First-principles data

[HSEsol] Al₃AsP₂ (space group P3m1): calculated maximum gap around the Fermi energy = 2.005 eV, calculated electronic gap between occupied and empty levels = 2.005 eV
[HSE06@PBE] SiGe (space group Imm2), C on the Ge site (C(Ge)), under -1.2% of biaxial strain in the (110) plane, 1 in 16: calculated maximum gap around the Fermi energy = 0.905 eV, calculated electronic gap between occupied and empty levels = 0.905 eV [observed: Si0.5Ge0.5 (alloy, amorphous): optical gap 1.43 eV (film, hydrogenated a-Si,Ge:H, about 50 at.% Ge, magnetron sputtered, Tauc plot)]
[PBE] RbF (rubidium fluoride) (space group P6₃/mmc): calculated maximum gap around the Fermi energy = 4.843 eV, calculated electronic gap between occupied and empty levels = 4.843 eV [observed: RbF (NaCl structure, Fm-3m): band gap 10.35 eV]
[r²SCAN] In₂GeSiO₇ (space group Cm), Ga on the In site (Ga(In)), 1 in 8: calculated maximum gap around the Fermi energy = 2.896 eV, calculated electronic gap between occupied and empty levels = 2.896 eV
[HSE06] Pb₃SSe₂ (space group Immm): calculated maximum gap around the Fermi energy = 0.920 eV, calculated electronic gap between occupied and empty levels = 0.920 eV
[PBE0] Li₆O₂ClBr (space group P4/mmm), Mg on the Li site (Mg(Li)) (site 2 of 3), 1 in 18: calculated maximum gap around the Fermi energy = 4.085 eV, calculated electronic gap between occupied and empty levels = 1.849 eV, total spin magnetic moment of the cell = 1 μB, maximum local spin moment = 0.044 μB
[LDA] SnSSe (space group P3m1), neutral O interstitial, 24-atom cell: calculated maximum gap around the Fermi energy = 0.261 eV, calculated electronic gap between occupied and empty levels = 0.261 eV [observed: SnSSe (alloy, P-3m1): band gap 1.59 eV (nanostructure, diffuse reflectance)]
[PBE0+D3(BJ)] InAl2N3 (space group Cm): calculated maximum gap around the Fermi energy = 3.623 eV, calculated electronic gap between occupied and empty levels = 3.623 eV